First-principles data

BaAl2Sn2 (space group I4/mmm) was studied in PBEsol, where its mean atomic volume equals 26.9 Å³ per atom. Within MACE-MPA-0 (machine-learned potential), Sr2YCu3O6 (space group P4/mmm) is found to have a mean atomic volume of 14.3 Å³ per atom. K4Ta3BiO12 (space group Im-3m) was studied in MACE-MPA-0 (machine-learned potential), where its mean atomic volume equals 13.6 Å³ per atom. W2Sb3 (space group C2/m) was studied in SOGGA, where its mean atomic volume equals 20.6 Å³ per atom. Within MACE-MPA-0 (machine-learned potential), MnAg4Au4Cu2 (space group Cm) is found to have a mean atomic volume of 16.7 Å³ per atom. LaAgSi (space group Cmcm) was studied in PBEsol, where its mean atomic volume equals 22.7 Å³ per atom. Na4Ag2I5Cl (space group C2/m) was studied in PBEsol, where its mean atomic volume equals 29.5 Å³ per atom. Hf2CoNiSi2Ge2 (space group Pm) was studied in SevenNet-l3i5 (machine-learned potential), where its mean atomic volume equals 15.6 Å³ per atom. Within r²SCAN, CsAc2F7 (space group Cmmm) is found to have a mean atomic volume of 23.3 Å³ per atom. Ca2ZnNAs (space group P21/m) was studied in PBEsol, where its mean atomic volume equals 19.2 Å³ per atom. KRbCdCl2Br2 (space group Cmcm) was studied in MS1, where its mean atomic volume equals 33.7 Å³ per atom. In5GaP2Sb4 (space group Cm) was studied in PET-MAD-S 1.6 (machine-learned potential), where its mean atomic volume equals 30.6 Å³ per atom. Within GFN1-xTB (tight binding), hexagonal diamond Si (space group P63/mmc) is found to have a mean atomic volume of 22.0 Å³ per atom. In the lab, Si (Fd-3m) shows a volume of 20.02 Å³/atom (298 K, diffraction). Sb2OSTe (space group C2/m) was studied in SevenNet-0+D3(BJ) (machine-learned potential), where its mean atomic volume equals 23.8 Å³ per atom. SrV3O8 (space group C2/m) was studied in PET-OMat-S (machine-learned potential), where its mean atomic volume equals 15.0 Å³ per atom. Within PBEsol, Au3Cu2In (space group Cmmm) is found to have a mean atomic volume of 15.8 Å³ per atom. Nb4Pd9Pt3 (space group Cm) was studied in PBEsol, where its mean atomic volume equals 15.0 Å³ per atom. Within PBEsol, PbGe2Se3 (space group Cmcm) is found to have a mean atomic volume of 24.0 Å³ per atom. Within HSE06, Be2SeTe (space group I-42d) is found to have a mean atomic volume of 19.6 Å³ per atom. Within r²SCAN, Sc4RhAg3 (space group P4/mmm) is found to have a mean atomic volume of 19.0 Å³ per atom. Within r²SCAN, YScGa (space group P4/nmm) is found to have a mean atomic volume of 24.1 Å³ per atom. Within PBEsol, YScCu (space group I4mm) is found to have a mean atomic volume of 21.5 Å³ per atom. Within rev-vdW-DF2, TaNb3Se8 (space group R3m) is found to have a mean atomic volume of 21.9 Å³ per atom. BaMgAg (space group I4/mmm) was studied in r²SCAN, where its mean atomic volume equals 31.8 Å³ per atom.